compound  space group  system  theory  remark  result  experiment
Sn3MgO4  -  nanosheet  r2SCAN  -  lattice constant a 3.887 Å; lattice constant b 7.493 Å; mean distance to the nearest neighbour 2.088 Å; height between the outermost atoms 2.364 Å  -
BiPtRhLi  F-43m  using the LiRhCuBi cell parameters  PBE  -  density of states within about 0.2 eV of the Fermi level 0.886 states/eV per atom; mean Fermi velocity 2.803 10⁵ m/s  -
tetragonal ETO  -  (001) biaxial strain, ε = -1.2%  LDA  -  volume 11 Å³/atom  unstrained EuTiO3 (Pm-3m): volume 11.91 Å³/atom (diffraction)
ZnHgS2  P3m1  -3% [11-20] uniaxial strain  SevenNet-l3i5 (machine-learned potential)  without LO-TO splitting  top optical phonon 313 cm-1  -
Mo3WS6Te2  Imm2  (010) biaxial strain, ε = +3%  r²SCAN+D3(BJ)  -  lattice constant a 3.348 Å; lattice constant b 26.08 Å; lattice constant c 5.765 Å; density 6.065 g/cm³; mean distance to the nearest neighbour 2.473 Å; shortest distance from Te to its first shell of neighbours 2.712 Å  -
Nb2TaN3  R32  -  r2SCAN  -  volume 11 Å³/atom  -
SrK4Se2I2  P4/mmm  -  PET-OMat-S (machine-learned potential)  -  volume 48 Å³/atom  -
TiHfSi2  P2_1/m  (100) biaxial strain, ε = +2%  PBE  -  volume 17 Å³/atom  -